Calculated properties

| crystal | symmetry | experiment | theory | remark | result |
|---|---|---|---|---|---|
| Sc8P3NS3 | R-3m | - | r2SCAN | metallic, and in good metals electrons carry most of the heat | bulk modulus divided by modulus of rigidity 1.42; longitudinal sound velocity vL 7.44 km/s; S-wave velocity VS 4.49 km/s; average acoustic velocity 4.96 km/s; Debye temperature 559 K; κL,min 1.3 W/m·K |
| GdScO₃ | No. 74 | GdScO3 (Pnma): refractive index = 2.17 (film, ellipsometry at 400 nm) | r2SCAN shifted to the HSE06 gap | - | static index of refraction (electronic only) 2.05; high-frequency relative permittivity 4.22; real refractive index (589 nm) 2.09; long-wavelength birefringence 0.059; optical anisotropy Δn (589 nm) 0.061; Abbe's number 39 |
| MnGa5 | I4/mcm | - | r2SCAN + SOC | - | anisotropy constant K -0.081 MJ/m³; magnetic anisotropy energy (MAE) -0.051 meV per magnetic atom |
| C₂₄H₃₆F₃NO₂ | No. 1 | - | r2SCAN+rVV10 | - | C 2p electron count per atom (filled states) 2.9; mean energy of the filled carbon 2p states measured from the valence band edge -4.76 eV; H 1s electron count per atom (filled states) 0.7; mean energy of the filled hydrogen 1s states measured from the valence band edge -4.98 eV; O 2p electron count per atom (filled states) 4.6; mean energy of the filled oxygen 2p states measured from the valence band edge -4.28 eV |
| Rb₃Cd₂F₇ | No. 139 | - | r2SCAN | - | ⟨q_Bader⟩(Rb) 0.91 e; ⟨q_Bader⟩(Cd) 1.48 e; ⟨q_Bader⟩(F) -0.81 e |
| AgIn₄GaSe₈ | No. 111 | - | r2SCAN+rVV10 | - | distance between the nearest gallium and selenium atoms 2.43 angstrom; distance between the nearest indium and selenium atoms 2.56 angstrom; distance between the nearest silver and selenium atoms 2.63 angstrom |
| Na₄YPu₃S₈ | No. 166 | - | r2SCAN | - | in-plane (ab) hole effective mass 34 m_e |
| CsFePaO₅ | No. 15 | - | r2SCAN+U | - | mean Cs Bader volume 33.4 Å³; mean Fe Bader volume 9.8 Å³; mean Pa Bader volume 16.0 Å³; mean O Bader volume 16.5 Å³ |
| Sr₂NiPtZn₆ | No. 225 | - | r2SCAN | - | formation enthalpy -0.34 eV/atom |
| Li₄Ge₅O₁₂ | No. 2 | - | r2SCAN | - | electron effective mass at 13° from c* 0.43 m_e; conduction-band effective mass at 13° to the b direction 0.45 m_e; electron effective mass along a direction 6° from [100] 0.49 m_e |
| C₅H₆AgClN₄O₆ | No. 2 | - | r2SCAN+rVV10 | - | Ag 4d electron count per atom (filled states) 9.8; mean energy of the filled silver 4d states measured from the valence band edge -2.03 eV; C 2p electron count per atom (filled states) 2.3; mean energy of the filled carbon 2p states measured from the valence band edge -5.93 eV; O 2p electron count per atom (filled states) 4.7; mean energy of the filled oxygen 2p states measured from the valence band edge -4.32 eV |
| InNbSeS | No. 156 | - | r2SCAN | - | mean In Bader volume 28.3 Å³; mean Nb Bader volume 13.5 Å³; mean Se Bader volume 25.1 Å³; mean S Bader volume 22.5 Å³ |
| CsReOF₆ | No. 14 | - | r2SCAN shifted to the HSE06 gap | - | static index of refraction (electronic only) 1.65; high-frequency relative permittivity 2.71; real refractive index (589 nm) 1.67; long-wavelength birefringence 0.138; optical anisotropy Δn (589 nm) 0.153; Abbe's number 38 |
| Ba8ZrTi7O24 | I4mm | - | r2SCAN | - | in-plane (ab) hole effective mass 1.2 m_e |
| ordered Hf₁.₅Zr₁.₅In | No. 47 | - | r2SCAN | - | unscreened Drude plasma frequency ħω_p 3.44 eV; smallest principal value of unscreened ħω_p 3.29 eV; lowest plasmon energy 14.83 eV; plasmonic figure of merit −ε′/ε″ at 633 nm 0.26; total solar absorptance of an opaque surface 38 %; luminous transmittance T_lum for a 10 nm thin film 24 % |
| ScCu₂Zn₁₀ | No. 69 | - | r2SCAN | - | density of states at the Fermi energy 0.35 per eV per atom |
| LaMg₂H₇ | No. 92 | - | r2SCAN | - | in-plane (ab) hole effective mass 2.2 m_e; hole effective mass along the c axis 0.73 m_e |
| C₂₀H₁₄ClN | No. 2 | - | r2SCAN+rVV10 | - | C45 1.4 GPa; C46 -0.1 GPa; C56 1.0 GPa |
| Nb₃Sb(PO₄)₆ | No. 146 | - | r2SCAN | - | hydrostatic pressure coefficient of the energy gap -10.9 meV/GPa; calculated volume deformation potential of the band gap aV 0.57 eV; calculated direct-gap volume deformation potential aV 0.57 eV; bulk modulus under hydrostatic loading 52.5 GPa |
| KMg₂Cd₂As₃ | No. 166 | - | r2SCAN+rVV10 | - | in-plane (ab) hole effective mass 0.29 m_e; hole effective mass along the c axis 2.3 m_e |
| TiTaN | No. 123 | - | r2SCAN | - | unscreened Drude plasma frequency ħω_p 4.18 eV; smallest principal value of unscreened ħω_p 3.74 eV; lowest plasmon energy 13.94 eV; total solar absorptance of an opaque surface 44 %; luminous transmittance T_lum for a 10 nm thin film 22 %; width of the hyperbolic frequency range 0.00 eV |
| Ta₄Au₂CN | No. 164 | - | r2SCAN | - | distance between the nearest tantalum and nitrogen atoms 2.15 angstrom; distance between the nearest tantalum and carbon atoms 2.17 angstrom; distance between the nearest tantalum and gold atoms 2.87 angstrom |
| Mg₂ZrS₄ | No. 91 | - | r2SCAN | - | E(VB) − E(VB−1) 0.00 eV |
| (C₆H₈N₂)(C₆Br₂F₄) | No. 2 | - | r2SCAN+rVV10 | - | magnitude of the Br quadrupole coupling constant 645 MHz; maximum bromine nuclear quadrupole resonance (NQR) frequency 323 MHz |